First-principles data

Compound	Symmetry	Case	Theory	Remark	Result	lab value
Pd8Ga2Bi intermetallic	C2/m	at the lattice parameters of Pd8Si2Bi	r2SCAN+SOC	-	density of states within about 0.4 eV of the Fermi level 0.392 states/eV per atom	-
LiCuBi2O2S2	P-4m2	-	rev-vdW-DF2	-	extinction coefficient at 193 nm 2.121	-
O1-NiO2	-	starting from the P-3m1 structure	HSE06	-	calculated smallest direct gap 2.537 eV	-
C4H5NO3	P212121	under 3 GPa pressure	r2SCANh	-	calculated smallest direct gap 5.418 eV	-
CoPtCu6 intermetallic	P-6m2	at the lattice parameters of CoPtNi6	PBEsol	-	bulk modulus 251 GPa	-
niobium ruthenium iridium oxide (Nb2RuIrO8)	Imm2	+1.5% (001) biaxial strain, out-of-plane dimension fixed	r2SCAN+SOC	doubtful: the gap is so narrow that the bands may be crossed or inverted	calculated band gap 0.08 eV	-
Ta4Co7Ag	R-3m	-3% uniaxial strain along [1-100], other dimensions held	r²SCAN	-	calculated band gap 0.00 eV	-
Nb2Rh3 intermetallic	Immm	-	PBEsol	-	energy of formation -0.42 eV per atom	-
Ba3ZrTi2O9	Amm2	-	evGW0@r2SCAN	-	calculated band gap 3.85 eV	-
C9H5N	P-1	under 1 GPa pressure	AK13	doubtful	hole mass (harmonic mean over directions) 5.342 m_e	-
BaVO3	Pm-3m	-	HSE06	-	density of states within about 0.2 eV of the Fermi level 0.163 states/eV per atom; spin polarisation near the Fermi level 100 %; largest spin moment on one atom 1.145 μB	-
V2Ru3 intermetallic	I4/mmm	-	r²SCAN	-	calculated band gap 0.00 eV	-
In4PbGe3Te4	Pm	+2.25% biaxial strain in the (001) plane	r2SCAN+D3(BJ)	-	volume 33.8 Å³ per atom	-
LaHg2Cd intermetallic	Fm-3m	at the lattice parameters of LaHg2Tl	r²SCAN	-	longitudinal speed of sound in a polycrystal 2.487 km/s; transverse speed of sound in a polycrystal 1.101 km/s; elastic Debye temperature 123.7 K	-
Al5GaAs5Se	P1	-	r2SCAN+SOC	-	calculated band gap 0.00 eV	-
As2Se3	C2/m	+1% [010] uniaxial strain	HSE06+D3	-	lattice constant a 13.73 Å; lattice constant b 3.742 Å; lattice constant c 9.456 Å; density 5.308 g/cm³; mean distance to the nearest neighbour 2.460 Å; shortest distance from Se to its first shell of neighbours 2.403 Å	As2Se3 (C2/m): a = 13.37, b = 3.73, c = 9.31 Å (powder, diffraction, on the paper's own axes); unstrained As2Se3 (amorphous, glass): density 4.64 g/cm³
CuScBrI3	P1	-	r2SCAN0+SOC	-	calculated band gap 4.35 eV	-
EuCa2Sn4 intermetallic	Immm	-	WC	-	density of states within about 0.2 eV of the Fermi level 0.644 states/eV per atom; spin polarisation near the Fermi level 30.27 %; largest spin moment on one atom 6.796 μB	-
ordered Mg0.5Zn0.5Pd	Pm-3m	-	SevenNet-0 (machine-learned potential)	-	shear modulus (Hill average) 21.46 GPa; Young's modulus (Hill average) 60.68 GPa; highest zone-centre vibration of the computed cell 261.3 cm⁻¹; energy relative to the Fm-3m order -9.905 meV/atom; Poisson's ratio (Hill average) 0.414	-
WPt2Al4 intermetallic	R-3m	-	vdW-DF2	-	density of states within about 0.4 eV of the Fermi level 0.601 states/eV per atom	-
double perovskite Sr2AlTaO6	-	-	r²SCAN	-	energy of formation -3.41 eV per atom	-
BaHSeI	P63mc	-	SevenNet-0 (machine-learned potential)	-	elastic constant C44 2.01 GPa; Poisson's ratio (Hill average) 0.407; longitudinal speed of sound in a polycrystal 2.230 km/s; transverse speed of sound in a polycrystal 0.883 km/s; elastic Debye temperature 89.23 K	-
ScAuSn intermetallic	Pnma	-	revTPSS	-	density of states within about 0.4 eV of the Fermi level 0.577 states/eV per atom	-
Ca2LaNbO6	P21/c	+1% uniaxial strain along [001]	PBEsol	-	volume 13.8 Å³ per atom	-
BaMn2O8	P-3m1	-	LDA	-	calculated band gap 1.70 eV	-
Nb3Co4B5C2	Cmcm	-	PBE	-	lattice constant a 3.203 Å; lattice constant b 17.96 Å; lattice constant c 9.047 Å	-
Hf3W	Immm	-	r²SCAN	-	bulk modulus 130 GPa	-
Ga2AlN2P	Imm2	-	MACE-MPA-0 (machine-learned potential)	-	shear modulus (Hill average) 51.60 GPa; Young's modulus (Hill average) 133.5 GPa; Poisson's ratio (Hill average) 0.294; Vickers hardness (empirical estimate) 7.791 GPa; longitudinal speed of sound in a polycrystal 6.315 km/s; transverse speed of sound in a polycrystal 3.412 km/s	-
Sc5P4S	I4/mmm	under 3 GPa pressure	HISS	-	calculated band gap 0.00 eV	-
zinc titanium fluoride (ZnTiF6)	R-3	-	MS-B86bl	doubtful	hole mass (harmonic mean over directions) 2.022 m_e	-
BaNiF6	R-3m	+3% biaxial strain in the (0001) plane	r²SCAN	doubtful	hole mass (harmonic mean over directions) 5.407 m_e	-
vanadium titanium platinum sulfide (VTi2Pt2S10)	P-3m1	-	rev-vdW-DF2	-	net moment 0.07 μB per atom	-